hexagonal CoCuSn₂ (#187) (-3% uniaxial deformation along [112̄0]) was studied in PET-MAD-S 1.6 (machine-learned potential), where its mean atomic volume equals 17.5 Å3/atom.

hexagonal BaAu₂ (#191) was studied in PBEsol, where its mean atomic volume equals 27.2 Å3/atom. Experiment gives it a volume of 27.44 Å³/atom (diffraction).

cubic BaTiO₃ was studied in LDA, where its electron effective mass m* equals 0.53 m0. Measurements on BaTiO3 (phase not stated) find an electron mass of 10 m_e (smallest effective mass, slightly oxygen-deficient).

Within r2SCAN, a nanosheet of CuF₂ is found to have a largest local spin magnetic moment μ_spin of 0.752 Bohr magnetons.

Within LAK, NiAs-type CrTe is found to have a mean atomic volume of 24.9 Å3/atom. In the lab, CrTe (P63/mmc) shows a volume of 21.31 Å³/atom (diffraction).

Within MACE-MPA-0+D3(BJ) (machine-learned potential), trigonal Na₂Li₂TeSe₃ (#156) is found to have a lowest ω_opt(Γ) (< 0 if imaginary) of -25.59 cm-1.

Within r2SCAN, a nanosheet of BiSbSe₃ (remark: doubtful) is found to have an electron affinity χ of 5.02 eV.

Within PBE+D3(BJ), w-BN (#186) (+0.5% uniaxial deformation along [0001]) is found to have an elastic strain energy of 0.422 meV atom⁻¹ and a stress along the uniaxial loading direction (positive for tension) of 5.126 GPa.

L12 Fe3Pd (Pm-3m) was studied in r2SCAN, where its magnetic moment per atom equals 2.30 μB per atom.

Within PBE, B2 ZrRu (Pm-3m) is found to have a density of states within about 0.2 eV of the Fermi energy of 0.305 states/eV per atom, a mean magnitude of the group velocity on the Fermi surface of 6.495 10⁵ m/s, a directionally averaged bare plasma frequency of 4.954 eV and an orientation-averaged ρλ product of 15.74 10⁻¹⁶ Ω m².

cubic Rb₂CrF₆ (#225) (ε_biax = +2% in the (001) plane) was studied in MACE-MPA-0 (machine-learned potential), where its elastic strain energy equals 0.323 meV atom⁻¹ and its half-trace of the in-plane stress tensor (compression negative) equals 0.187 GPa.

Within SevenNet-0 (machine-learned potential), monoclinic ZrO2 (P21/c) (-1% uniaxial strain along [001]) is found to have an elastic strain energy of 0.616 meV atom⁻¹ and a stress along the uniaxial loading direction (positive for tension) of -1.596 GPa.

Within PBEsol, orthorhombic ZnGaAlO₄ (#74) (+4.5% biaxial strain parallel to (100), zero out-of-plane strain) is found to have an elastic strain energy of 51.97 meV atom⁻¹ and a half-trace of the in-plane stress tensor (compression negative) of 17.17 GPa.

CaC₂-I was studied in PBE, where its a-axis lattice constant equals 3.895 Å, its lattice parameter c equals 6.398 Å, its mass per unit volume equals 2.194 g/cm^3 and its ⟨d_NN⟩ equals 1.697 Å. As measured, it has a = 3.88, c = 6.38 Å (C11) and a density of 2.22 g/cm³ (C11 tetragonal).

Within PBEsol, cubic K₂LiGaH₆ (#225) (at a pressure of 3 GPa) is found to have a mean atomic volume of 10.6 Å3/atom.

W2S3Se (Cm) (at 3 GPa) was studied in PBE+D3(BJ), where its a-axis lattice constant equals 12.03 Å, its cell length b equals 3.165 Å, its lattice parameter c equals 5.477 Å, its mass per unit volume equals 8.743 g/cm^3, its ⟨d_NN⟩ equals 2.418 Å and its minimum first-shell coordination distance d_min of W equals 2.395 Å.